Simulation summary

We ran MACE-MPA-0 (machine-learned potential) on SrCaAl4Si4 (space group P2/m) (remark: without LO-TO splitting) and found that its highest zone-center phonon is 331 cm⁻¹. We ran MACE-MPA-0 (machine-learned potential) on ordered In0.5GaAl0.5S3 (space group R3, no. 146) and found that its formation energy is -0.61 eV per atom. We ran GGA-PBE on CuGaCr4S8 (space group F-43m) (+2% uniaxial strain along [111]) and found that its largest spin moment on one atom is 2.685 μB and its energy relative to the unstrained cell is 2.570 meV/atom. As measured, unstrained CuGaCr4S8 (F-43m) has an ordered moment of 2.47 μB (for Cr, 2 K, powder neutron diffraction). We ran TPSS on Hf5NbC6 (space group C2/m, no. 12) ((001) in-plane biaxial strain of +2%) and found that its density of states within about 0.4 eV of the Fermi level is 0.189 states/eV per atom. We ran GGA-PBEsol on ordered Cd0.25Zn0.75S0.75Se0.25 (space group R3m, no. 160) (+3% biaxial strain in (0001), no Poisson relaxation) and found that its lowest optical phonon at the zone centre (negative if imaginary) is 65.09 cm⁻¹. When RuCuAl2 (space group Amm2, no. 38) is calculated with GGA-PBEsol, the volume is 13.1 Å³ per atom. We ran PBEsol+D3 on lithium formate monohydrate (LiCH3O3) ((001) in-plane biaxial strain of -1%) (remark: doubtful) and found that its hole mass (harmonic mean over directions) is 4.978 m_e. We ran GGA-PBEsol on rock-salt SrS (space group Fm-3m) (at 1.5 GPa) and found that its hole mass (harmonic mean over directions) is 0.494 m_e.